Simulation summary

tetragonal spinel ZnMn2O4; PBEsol; crystal density: 5.326 g/cc; nearest-neighbor distance averaged over all atoms: 1.922 angstrom; a: 5.687 angstrom; unit cell dimension c: 9.225 angstrom; ⟨d⟩ from the Mn site to its 6 NNs: 2.033 angstrom; vs observed: density 5.252 g/cm³ (hetaerolite, X-ray density), a = 8.092 Å (tetragonally distorted spinel, 298 K, face-centred pseudo-cubic cell)
Nb2CN in Cmmm, Cmmm order; PBEsol; crystal density: 8.170 g/cc; nearest-neighbor distance averaged over all atoms: 2.178 angstrom; a: 4.409 angstrom; b-axis length: 13.28 angstrom; unit cell dimension c: 4.413 angstrom
orthorhombic zirconium tungsten germanide ZrWGe in Ima2; PBEsol; crystal density: 11.33 g/cc; nearest-neighbor distance averaged over all atoms: 2.661 angstrom; a: 5.269 angstrom; b-axis length: 6.273 angstrom; unit cell dimension c: 6.164 angstrom; ⟨d⟩ from the Ge site to its 10 NNs: 2.673 angstrom
monoclinic Sc2GeSiO7 in Cm; r²SCAN; crystal density: 3.817 g/cc; nearest-neighbor distance averaged over all atoms: 1.746 angstrom; a: 6.527 angstrom; b-axis length: 8.599 angstrom; unit cell dimension c: 4.809 angstrom; lattice parameter β (conventional cell): 102.7 deg
trigonal Ge2Sc2Se5 in P-3m1; rev-vdW-DF2; crystal density: 4.946 g/cc; nearest-neighbor distance averaged over all atoms: 2.719 angstrom; a: 3.915 angstrom; unit cell dimension c: 15.94 angstrom; ⟨d⟩ from the Sc site to its 6 NNs: 2.742 angstrom
ZrC in P63mc, started as P63mc (form 2); PBEsol; crystal density: 5.381 g/cc; nearest-neighbor distance averaged over all atoms: 2.172 angstrom; a: 3.633 angstrom; unit cell dimension c: 16.73 angstrom; shortest distance between zirconium and a neighbouring atom: 2.142 angstrom; vs observed: ZrC (Fm-3m): density 6.44 g/cm³ (given as specific gravity)
tetragonal strontium hafnium lead oxide Sr2HfPbO6 in P4/mmm; PBEsol; crystal density: 7.588 g/cc; nearest-neighbor distance averaged over all atoms: 2.230 angstrom; a: 4.162 angstrom; unit cell dimension c: 8.299 angstrom; ⟨d⟩ from the Pb site to its 6 NNs: 2.097 angstrom
LaLuAl2O6 in P-3m1; PBE; crystal density: 6.141 g/cc; nearest-neighbor distance averaged over all atoms: 1.952 angstrom; a: 3.559 angstrom
triclinic AsNbO4 in P-1; r²SCAN; crystal density: 4.650 g/cc; nearest-neighbor distance averaged over all atoms: 1.811 angstrom; a: 5.439 angstrom; b-axis length: 7.596 angstrom; unit cell dimension c: 8.229 angstrom; average As-site bond length (first coordination sphere): 2.430 angstrom
tetragonal Co-In compound CoIn3 in P42/mnm; LDA; crystal density: 8.617 g/cc; nearest-neighbor distance averaged over all atoms: 2.558 angstrom; a: 6.702 angstrom; unit cell dimension c: 6.923 angstrom; ⟨d⟩ from the Co site to its 9 NNs: 2.631 angstrom; vs observed: a = 6.828, c = 7.091 Å (single crystal, single-crystal XRD)
Pd in Im-3m; r²SCAN; crystal density: 11.72 g/cc; nearest-neighbor distance averaged over all atoms: 2.696 angstrom; a: 3.113 angstrom; shortest distance between palladium and a neighbouring atom: 2.696 angstrom; vs observed: Pd (cubic, Fm-3m): density 11.97 g/cm³ (273.15 K)
tetragonal Hg5Se4Te in I-4m2; PBEsol; crystal density: 7.978 g/cc; nearest-neighbor distance averaged over all atoms: 2.683 angstrom; a: 4.421 angstrom; unit cell dimension c: 30.80 angstrom; ⟨d⟩ from the Hg site to its 4 NNs: 2.695 angstrom